First-principles data

crystal	symmetry	case	functional	remark	result	experimental value
cubic Au₂MoO₄	Fd3̄m	-	LDA+U	-	calculated direct gap Eg,dir 0.475 eV	-
tetragonal Nb₅Fe₄Au	P4/mmm	-	DFT-PBEsol	doubtful	net spin moment 0.36 μB per atom	-
orthorhombic Pd₃ZnO₆	Cmmm	uniaxially strained by -0.5% along [010]	WC	-	calculated E_gap 0.17 eV	-
monoclinic Mo₂HfSe₆	C2/m	-	SevenNet-0 (machine-learned potential)	doubtful: it includes the strain energy of another functional's geometry	enthalpy of formation -0.85 eV/atom	-
rhombohedral manganese silicon nitride	R3̄m	-	SevenNet-l3i5 (machine-learned potential)	not the ground state; doubtful: it relaxed to a cell whose proportions differ from the given one's by over 8%	enthalpy of formation -0.10 eV/atom	-
tetragonal MnRh₂Cd₄	P4/mmm	-	DFT-PBEsol	-	elastic stiffness c33 128.8 GPa; elastic stiffness c44 59.09 GPa; highest Γ-point phonon frequency of the simulation cell 219.7 cm^-1; maximum site-projected spin moment 3.824 μB; Poisson's ratio (Voigt–Reuss–Hill average) 0.374; longitudinal sound velocity vl (polycrystalline) 4.047 km s⁻¹	-
trigonal In₂Al₂NP₃	P3m1	-	AM05	doubtful: it includes the strain energy of another functional's geometry	enthalpy of formation -0.18 eV/atom	-
triclinic SrAg₂SiTe₃Se	P1	-	MACE-MPA-0+D3(BJ) (machine-learned potential)	-	G_Hill 12.43 GPa; polycrystalline Young's modulus (Hill) 33.38 GPa; Poisson's ratio (Voigt–Reuss–Hill average) 0.343; longitudinal sound velocity vl (polycrystalline) 2.928 km s⁻¹; shear sound speed (polycrystalline) 1.433 km s⁻¹; Debye temperature ΘD from the average sound velocity 159.3 K	-
GeSeTe	Immm	at 4.5 GPa	HSE06+D3(BJ)	-	electronic DOS in a window of about ±0.2 eV centered on the Fermi energy 0.124 states/eV per atom	-
Ni4Rh5Cu	P4/mmm	-	MACE-MPA-0 (machine-learned potential)	-	B0 201 GPa	-
hexagonal UHg₂	P6/mmm	(0001) in-plane biaxial strain of +3.6%, no out-of-plane cell relaxation	DFT-PBEsol	-	lowest optical phonon frequency at Γ (imaginary shown as negative) 46.71 cm^-1	-
monoclinic C₁₈H₈N₄O₂	C2/m	4 GPa	HSE06+D3	doubtful	electron effective mass 1.18 m_e	-
orthorhombic TaFeIrNi	Pmmm	-	DFT-r2SCAN	-	net spin moment 0.47 μB per atom	-
Mn2Fe4CoNi5	Pmm2	+1% uniaxial strain along [010]	DFT-PBEsol	-	electronic DOS in a window of about ±0.4 eV centered on the Fermi energy 1.159 states/eV per atom; spin polarization P close to the Fermi level 11.13 %; maximum site-projected spin moment 2.530 μB; ΔE vs. the undeformed cell 0.808 meV per atom; uniaxial stress (+ tensile, − compressive) 2.311 GPa	-
tetragonal Ba₆CdAu	I4/mmm	-	r2SCAN+rVV10	-	volume per atom 47.9 Å³ per atom	-
hexagonal VCo₃	P6₃/mmc	(101̄0) in-plane biaxial strain of -3%, no out-of-plane cell relaxation	MACE-MPA-0 (machine-learned potential)	-	ΔE vs. the undeformed cell 36.33 meV per atom; average in-plane stress (tensile positive) -19.53 GPa	-
cubic Sc₃Sn	Pm3̄m	-	WC	-	volume per atom 22.1 Å³ per atom	-
tetragonal ordered Sr₀.₅Ca₀.₅MgCu₂	P4/mmm	uniaxially strained by -2% along [100]	DFT-r2SCAN	-	calculated E_gap 0.00 eV	-
C2H6Mg	P21/c	-	HSE06+D3(BJ)	-	electron effective mass 0.44 m_e	-
tetragonal La₅CoSn	P4/mmm	-	revTPSS	-	enthalpy of formation -0.26 eV/atom	-
Au4S3	I41/amd	-	DFT-r2SCAN	-	mass density 8.866 g/cc; avg. NN distance rNN 2.337 Å; a-axis lattice constant 7.325 Å; c-axis length 12.35 Å; average distance from the Au site to its first coordination shell 2.397 Å	-
C12H12S4	P21/c	at 4 GPa	r2SCAN+D3(BJ)	-	mh* (harmonic average over directions) 0.622 m_e	-
hexagonal vanadium(IV) telluride	P6₃mc	0.5 GPa	r2SCAN+rVV10	doubtful	volume per atom 25.9 Å³ per atom	VTe2 (C2/m) at ambient pressure: volume 24.47 Å³/atom (diffraction)
tetragonal Mg₂LiAlSe₄	I4̄2m	-	MACE-MPA-0+D3(BJ) (machine-learned potential)	-	lowest optical phonon frequency at Γ (imaginary shown as negative) 72.30 cm^-1	-
tetragonal Fe₄Pt₅Ni	P4/mmm	1.5 GPa	DFT-PBEsol	-	net spin moment 1.36 μB per atom	-
tetragonal Cu₈Ge	I4/mmm	-	DFT-r2SCAN	-	a-axis lattice constant 7.615 Å; c-axis length 3.684 Å; mass density 9.033 g/cc; avg. NN distance rNN 2.520 Å; shortest center-to-vertex distance in the Ge coordination polyhedron 2.555 Å; maximum distance from Ge to its first-shell neighbors 2.583 Å	-
hexagonal NaBeP	P6₃/mmc	-	DFT-PBEsol	-	enthalpy of formation -0.45 eV/atom	-
monoclinic RbCN	Cc	at 0.5 GPa	DFT-PBEsol	-	volume per atom 24.9 Å³ per atom	-
cubic TaGe	F4̄3m	-	DFT-HSE06	-	enthalpy of formation 1.07 eV/atom	-
Ca3Al3Si2NbO14	P321	-	DFT-r2SCAN	-	volume per atom 11.9 Å³ per atom	-
TaNiB	Cmcm	-	DFT-HSE06	-	calculated E_gap 0.00 eV	-
Ge3As2Sb	C2/m	-	optPBE-vdW	-	enthalpy of formation 0.00 eV/atom	-